compound	space group	case	theory	result	measured
Be3 Cd1 Po4	I-42m, no. 121	point defect H<sub>i</sub>	the study of a defect (r2SCAN, against HSE06's band edges)	formation energy of the defect with the Fermi level at mid-gap, under growth conditions that favour it 1.29 eV	-
Al4 Fe3 Ni1	Pmma, no. 51	(101) slab	DFT (r2SCAN)	electron work function 4.31 eV	-
Y3NbO7	Imma	-	DFT (r2SCAN)	total magnetic moment per atom 0.00 Bohr magnetons per atom	-
Mn1 P1 Rh1	P-62m, no. 189	-	DFT (r2SCAN)	total magnetic moment per atom 0.00 Bohr magnetons per atom	saturation moment per atom 1 μB (4.2 K, magnetization)
Ni2SnBr6	P-31c	-	hybrid DFT (HSE06)	computed direct gap E<sub>g</sub>^dir 2.58 eV	-
Li3AlSb2	Cmce	(221) surface	r2SCAN+rVV10	surface energy γ 0.48 J/m²	-
diboron trioxide (B<sub>2</sub>O<sub>3</sub>)	Ia-3, no. 206	(100) slab	DFT (r2SCAN)	surface energy γ 0.22 J/m²	B2O3 (phase not stated): mean surface energy 0.096 J/m² (solid)
Bi2 Ca1 O4	C2/m, no. 12	-	r2SCAN+U	total magnetic moment per atom 0.00 Bohr magnetons per atom	-
O19 Pb4 Rh6	I23, no. 197	-	DFT (r2SCAN)	shear modulus 38 GPa; Young modulus 95 GPa	-
NdPbGe	Cmcm	(150) surface	DFT (r2SCAN)	electron work function 3.60 eV	-
Hf4 O15 Pb5 Zr1	R3m, no. 160	-	hybrid DFT (HSE06)	computed energy band gap 4.14 eV	-
TiAl2	Cmmm	-	DFT (r2SCAN)	V/N 15.7 A^3/atom	volume 16.09 Å³/atom (diffraction)
Pd6SiTe2	P-62m	-	DFT (PBEsol)	ΔE<sub>f</sub> -0.46 eV per atom	-
Mg16Sb8N23F	P1	-	DFT (r2SCAN)	shear modulus 60 GPa; Young modulus 153 GPa	-
titanium monoaluminide (TiAl)	Pmma, no. 51	-	DFT (r2SCAN)	V/N 16.1 A^3/atom	-
Al4 In1 Rh6 Sn1	P4/mmm, no. 123	-	DFT (r2SCAN)	K<sub>0</sub> 196 GPa	-